Computed values

We ran DFT-r2SCAN on manganese aluminium boride MAB phase (Cmmm, #65) and found that its N(E) within ~0.2 eV of EF is 0.325 states/eV per atom, its near-EF spin polarization is 54.66 % and its maximum atom-resolved spin moment is 0.519 μ_B. In the lab, it shows an ordered moment of 0.71 μB (for Mn, 1.6 K, neutron powder diffraction). We ran DFT-r2SCAN on TaMoN2 (P-6m2, #187) (at 6 GPa) and found that its N(E) within ~0.2 eV of EF is 0.448 states/eV per atom and its ⟨vF⟩ is 4.809 10⁵ m/s. We ran DFT-PBEsol on body-centered cubic elemental tantalum and found that its N(E) within ~0.2 eV of EF is 1.289 states/eV per atom, its ⟨vF⟩ is 6.196 10⁵ m/s, its G_Hill is 72.24 GPa, its E_Hill is 193.9 GPa, its C11 is 284.1 GPa and its C12 is 165.3 GPa. Measurements on Ta (Im-3m) find a shear modulus of 69 GPa (0 K), a Young's modulus of 186 GPa (body-centered cubic, 298 K), a C11 of 267 GPa (bcc, single crystal, 298 K) and a C12 of 157.4 GPa (single crystal, 298 K). When NiCuSe2S2 (P2/m, #10) (under +6.75% shear between [010] and [100]) is calculated with DFT-PBEsol, the N(E) within ~0.2 eV of EF is 0.548 states/eV per atom, the energy difference ΔE with respect to the unstrained lattice is 3.709 meV atom⁻¹ and the τ is 1.012 GPa. When KYAl8 (C2/m) is calculated with DFT-PBE, the N(E) within ~0.2 eV of EF is 0.285 states/eV per atom. When CuCd (Pm-3m) is calculated with DFT-PBEsol, the N(E) within ~0.2 eV of EF is 0.255 states/eV per atom. We ran PBE+D3(BJ) on AsNbSe2Te2 (P-6m2, #187) and found that its N(E) within ~0.2 eV of EF is 0.707 states/eV per atom. When Sb2TiAlO6 (Pmm2, #25) is calculated with WC, the N(E) within ~0.2 eV of EF is 0.196 states/eV per atom, the near-EF spin polarization is 53.72 % and the maximum atom-resolved spin moment is 0.439 μ_B. When GaTaCGe (R3m, #160) is calculated with DFT-PBE, the N(E) within ~0.2 eV of EF is 0.387 states/eV per atom and the ⟨vF⟩ is 6.794 10⁵ m/s. We ran DFT-PBE on a sheet of MoTe2 (+6% uniaxial strain along a shortest lattice vector, other dimensions held) (remark: doubtful) and found that its N(E) within ~0.2 eV of EF is 0.161 states/eV per atom. When TaVSe5 (I4mm) (at 8 GPa) is calculated with PBE+SOC, the N(E) within ~0.2 eV of EF is 0.567 states/eV per atom. We ran DFT-PBEsol on Ba2TiRuO6 (Pmm2, #25) (under +2.25% shear between [010] and [100]) and found that its N(E) within ~0.2 eV of EF is 0.393 states/eV per atom, its near-EF spin polarization is 9.35 %, its maximum atom-resolved spin moment is 0.195 μ_B, its energy difference ΔE with respect to the unstrained lattice is 2.219 meV atom⁻¹ and its τ is 2.503 GPa.